[HSE] Ag3AsO4 (P-43n): calculated least direct gap = 1.45 eV, density = 6.47 g/cm³, energy above competing phases = -90 meV/atom [experiment: optical gap = 1.55 eV (from a Tauc plot for direct transitions, at an unstated temperature, by diffuse reflectance, on a powder), density = 6.657 g/cm³]